Computed values

Measurements on IrLaP (I41md) find a = 4.149, c = 14.278 Å (X-ray diffraction). At the r2SCAN meta-GGA level, IrLaP (I4₁md, #109) shows a lattice constant a of 4.166 Å and a lattice constant c of 14.277 Å.
Measurements on BaPb (Cmcm) find a = 5.29, b = 12.6, c = 4.78 Å (on the paper's own axes). At the r2SCAN meta-GGA level, BaPb (Cmcm, #63) (unit cell chosen so that c < a < b) shows a lattice constant a of 5.386 Å, a lattice constant b of 12.746 Å and a lattice constant c of 4.867 Å.
At the r²SCAN+rVV10 level, Ga-doped polar orthorhombic Hf₀.₅Zr₀.₅O₂ (Pca2₁) with Ga on 6.25% of cation sites and charge-compensating vacancies on 1.56% of O sites ((111) epitaxial film, 0% biaxial strain, alloy modeled by one Hf₁₅Zr₁₅Ga₂O₆₃ SQS) (remark: not checked against measurements) shows a lattice constant a of 5.244 Å, a lattice constant b of 5.028 Å and a lattice constant c of 5.054 Å.
At the DFT-LDA level, a coherent rutile TiO₂/SiO₂ multilayer with periodic (110) stacking (2 and 2 cation planes in turn, stress-free, space group Pma2, the ideal rutile cell's axes a ≤ b) (remark: not checked against measurements; its symmetry isn't settled) shows a lattice constant a of 4.387 Å, a lattice constant b of 4.387 Å, a lattice constant c of 2.791 Å, a volume per formula unit of 26.86 Å³ and a largest deviation of a cell angle from 90° of 0.3 degrees.
According to DFT (PBEsol), zinc blende Al0.83Sc0.17N with Lu on 12.5% of the cation sites (stress-free, one quasi-random Al34Sc8Lu6N48 cell) (remark: not checked against measurements) has a lattice constant a of 4.542 Å.
According to HSE06 hybrid DFT, polar o-ZrO₂ co-doped on the cation sublattice with Y (3.12%) and Ta (3.12%) (fully relaxed, single Zr₃₀YTaO₆₄ SQS) (remark: not checked against measurements) has a lattice constant a of 5.272 Å, a lattice constant b of 5.061 Å and a lattice constant c of 5.088 Å.
At the HSE06 hybrid DFT level, Mn-doped polar orthorhombic ZrO₂ (Pca2₁) with Mn on 3.12% of cation sites and charge-compensating vacancies on 1.56% of O sites (fully relaxed, single Zr₃₁MnO₆₃ SQS) (remark: not checked against measurements) shows a lattice constant a of 5.263 Å, a lattice constant b of 5.056 Å and a lattice constant c of 5.096 Å.
At the DFT (PBEsol) level, a rutile TiO₂ supercell (8 formula units) with 2 Ga substituting for Ti and 2 Cl for O (space group Cm, lowest-energy configuration sampled, fully relaxed at zero pressure, a ≤ b in the parent rutile frame) (remark: not checked against measurements) shows a lattice constant a of 4.894 Å, a lattice constant b of 4.894 Å, a lattice constant c of 2.964 Å, a volume per formula unit of 35.07 Å³ and a largest deviation of a cell angle from 90° of 8.9 degrees.
At the r2SCAN meta-GGA level, Re (P6₃/mmc, #194) shows a lattice constant a of 2.765 Å and a lattice constant c of 4.474 Å.
At the r²SCAN+rVV10 level, the 180° domain wall on the (112̄0) plane in wurtzite Al₀.₇₅₀Sc₀.₂₅₀N (a-plane (armchair) inversion domain boundary, one random occupation of 240 lattice sites) shows a lattice constant a (of a single domain) of 3.217 Å and a lattice constant c (of a single domain) of 5.016 Å.
In experiments on RhTe2 (P-3m1), a = 3.92, c = 5.41 Å (CdI2 type, high-temperature form, quenched from 1200 C, X-ray diffraction). At the DFT (PBEsol) level, CdI2-type RhTe₂ (remark: without dispersion, so weakly bound layers or chains may lie too far apart) shows a lattice constant a of 3.911 Å and a lattice constant c of 5.297 Å.
As measured, GeHf2 (I4/mcm) has a = 6.596, c = 5.291 Å (polycrystal, X-ray powder diffraction). According to r2SCAN meta-GGA, GeHf₂ (I4/mcm, #140) has a lattice constant a of 6.603 Å and a lattice constant c of 5.282 Å.